Computed values

Na2O (space group Fm-3m) / LDA / a-axis length 5.405 Å [observed: a = 5.55 Å (295 K)]
alpha-cesium chloride / RPBE / frequency of the highest optical mode at Γ with LO–TO splitting 129 1/cm / zone-center LO phonon frequency 129 1/cm [observed: zone-centre LO phonon 165 cm⁻¹ (CsCl type, infrared reflectivity oscillator fit)]
skutterudite cobalt triarsenide / PBEsol / heat of formation -0.35 eV atom⁻¹
tarapacaite (potassium chromate) / PBE+D3 / frequency of the highest optical mode at Γ with LO–TO splitting 962 1/cm
zincblende beryllium sulfide / r²SCAN+D3 / atomic volume 14.2 Å^3/atom
Bi4Si3O12 (space group I-43d) / AM05 / calculated min. direct gap 4.10 eV [observed: optical gap 4.35 eV (single crystal, transmission cut-off wavelength)]
gamma-tungsten oxide (W18O49) / r²SCANh / spin moment at the W site 0.07 μB
otavite (CdCO3) (space group R-3c) / vdW-DF-cx / compression modulus 101 GPa [observed: bulk modulus 97 GPa]